Simulation summary

Task: estimate the PBEsol result for tetragonal Li2InPTe [P4/mmm].
Answer: formation enthalpy -0.48 eV atom⁻¹

Q: What does r2SCAN give for monoclinic ordered PtNi3Ge0.5Si3.5 [Pm] (at 15 GPa)?
A: The density of states N(E) averaged over approximately EF ± 0.4 eV is 0.248 states/eV per atom.

Task: estimate the LDA result for monoclinic YSc6InN8 [Pm].
Answer: formation enthalpy -1.97 eV atom⁻¹

Task: estimate the PBE+U result for monoclinic Ca2WCrO6 [P21/c].
Answer: lattice parameter along the a axis 5.434 Å, b 5.608 Å, lattice constant c 9.518 Å and angle between the a and c axes of the conventional cell 124.7 degrees
As measured, it has a = 5.39, b = 5.45 Å (polycrystal, powder X-ray diffraction, on the paper's own axes).

Q: What does PBE give for BAlNSb [Pmc21]?
A: The density of states N(E) averaged over approximately EF ± 0.2 eV is 0.129 states/eV per atom.

Q: What does PBE+U give for Na2Li3MnO4 [Aea2]?
A: The magnetic moment per atom is 0.40 μB per atom.

Q: What does HSE06@PBE give for tetragonal ordered AlP0.5As0.5 [P-4m2] (-2.4% biaxial strain in the (001) plane)?
A: The calculated energy band gap is 1.72 eV.

Task: estimate the MACE-MPA-0 (machine-learned potential) result for hexagonal YFeO3 [P63/mmc] (+3% biaxial strain in the (0001) plane) (remark: not the ground state).
Answer: strain energy Es 11.89 meV atom⁻¹ and average in-plane stress (σxx + σyy)/2 (tensile > 0) 4.760 GPa